{"compound": "SnPb4SeTe4", "space_group": "C2/m", "system": "-1% uniaxial strain along [001]", "method": "MACE-MPA-0 (machine-learned potential)", "volume [Å3/atom]": 33.7}
{"compound": "Mn1 Si4", "space_group": "I4/mmm", "method": "v2-sregTM", "N(E) within ~0.4 eV of EF [states/eV per atom]": 0.443, "spin polarization near EF [%]": -27.34, "largest on-site spin moment [Bohr magnetons]": 1.012}
{"compound": "AlB2-type CrB2", "space_group": "P6/mmm", "method": "HSE06", "N(E) within ~0.2 eV of EF [states/eV per atom]": 0.172, "spin polarization near EF [%]": 6.62, "largest on-site spin moment [Bohr magnetons]": 2.477, "experiment": "ordered moment = 0.5 μB (hexagonal C32 (AlB2-type), single crystal, for Cr, neutron scattering)"}
{"compound": "L12 TiAl3", "space_group": "Pm-3m", "system": "+0.5% biaxial strain in the (001) plane", "method": "r2SCAN", "density [g/cc]": 3.432, "avg. NN distance rNN [Å]": 2.800, "d_min(Al–first shell) [Å]": 2.800, "longest Al–X distance (X = first-shell neighbor) [Å]": 2.811, "ε⊥ (normal to the (001) plane) [%]": -0.305, "experiment": "unstrained TiAl3 (I4/mmm): density = 3.4 g/cm³"}
{"compound": "Br2 Cl3 I1 Na2 S1", "space_group": "Fmm2", "method": "PBEsol", "remark": "without LO-TO splitting", "highest-frequency Γ mode without LO–TO splitting [1/cm]": 336}
{"compound": "Al2 Be1 Te4", "space_group": "I-4", "method": "PET-OMat-S (machine-learned potential)", "formation enthalpy [eV per atom]": -0.43}
{"compound": "Ga2 In2 S1 Se2 Te1", "space_group": "Pm", "method": "LDA", "remark": "doubtful: it includes the strain energy of another functional's geometry", "energy relative to the composition-weighted average of In2Ga2SSe3 and In2Ga2STe3 in their Pm forms [meV per atom]": 7.726}
{"compound": "SrSn2Te3", "space_group": "P-3m1", "method": "PBEsol", "mh* (harmonic average over directions) [mₑ]": 0.157, "shear modulus (VRH average) [GPa]": 25.20, "E_VRH [GPa]": 63.20, "elastic modulus C11 [GPa]": 73.82, "elastic modulus C12 [GPa]": 19.03}
{"compound": "Hf1 O4 Sn1", "space_group": "C2/c", "system": "+1.5% biaxial strain in (100), no Poisson relaxation", "method": "PBEsol", "static relative permittivity": 23.7}
{"compound": "ScCu4Al", "space_group": "F-43m", "method": "SevenNet-0 (machine-learned potential)", "formation enthalpy [eV per atom]": -0.30}
{"compound": "Al2 Cu3 Ta1", "space_group": "P4/mmm", "method": "LDA", "N(E) within ~0.2 eV of EF [states/eV per atom]": 0.304}
{"compound": "LiLu2NbO6", "space_group": "R3", "method": "HSE03+SOC", "remark": "without LO-TO splitting", "highest-frequency Γ mode without LO–TO splitting [1/cm]": 743}
{"compound": "Pb2 S2 Se1 Sn1", "space_group": "P3m1", "method": "PET-OMat-S (machine-learned potential)", "incompressibility [GPa]": 42}
{"compound": "Br5 Ca1 Cl1 Mn1", "space_group": "P1", "method": "PBEsol+DMFT", "calculated E_gap [eV]": 1.15}
{"compound": "Be1 Hg3 S4", "space_group": "P-43m", "method": "HSE06", "CBM effective mass [mₑ]": 0.14}
{"compound": "In2Ge2O7", "space_group": "Fd-3m", "method": "PBEsol", "orientationally averaged electronic relative permittivity εr,∞": 4.845, "mean long-wavelength refractive index": 2.201, "extraordinary minus ordinary refractive index": 0.000}
{"compound": "Ge2 La1 Mg1", "space_group": "P4/mmm", "system": "same cell size and shape as MgLaSn2", "method": "HSE06", "remark": "without LO-TO splitting", "highest-frequency Γ mode without LO–TO splitting [1/cm]": 181}
{"compound": "A15 Nb3Ir", "system": "(001) in-plane biaxial strain of +0.5%", "method": "MACE-MPA-0 (machine-learned potential)", "strain energy per atom [meV per atom]": 1.028, "mean in-plane stress σ∥ (positive = tensile) [GPa]": 1.883}
{"compound": "Ag1 Bi1 Mg1", "space_group": "C2/m", "method": "r2SCAN", "N(E) within ~0.2 eV of EF [states/eV per atom]": 0.084}
{"compound": "Ag2 La1 Y1", "space_group": "P4/mmm", "method": "r2SCAN+SOC", "formation enthalpy [eV per atom]": -0.30}
{"compound": "Ag1 Al4", "space_group": "R-3m", "system": "+1% uniaxial strain parallel to [11-20]", "method": "r2SCAN", "strain energy per atom [meV per atom]": 0.631, "uniaxial stress σ (positive in tension) [GPa]": 1.331}
{"compound": "CaLaAu2", "space_group": "Fm-3m", "method": "PBEsol", "N(E) within ~0.2 eV of EF [states/eV per atom]": 0.685, "average band velocity magnitude at EF [10⁵ m/s]": 5.511, "Drude ħω_p (rms average over x, y and z) [eV]": 5.143, "orientation-averaged ρλ product [10⁻¹⁶ Ω m²]": 11.24}
{"compound": "WC-type ruthenium monoboride", "method": "r2SCAN", "lattice parameter a [Å]": 2.857, "c [Å]": 2.845, "density [g/cc]": 9.242, "avg. NN distance rNN [Å]": 2.178, "d_min(Ru–first shell) [Å]": 2.178, "longest Ru–X distance (X = first-shell neighbor) [Å]": 2.178, "experiment": "a = 2.852, c = 2.855 Å (WC type)"}
{"compound": "trigonal potassium hexahydridosilicate", "method": "PBEsol", "remark": "without LO-TO splitting", "highest-frequency Γ mode without LO–TO splitting [1/cm]": 1756, "experiment": "K2SiH6 (Fm-3m): highest zone-centre phonon = 1739 cm⁻¹ (powder, Raman)"}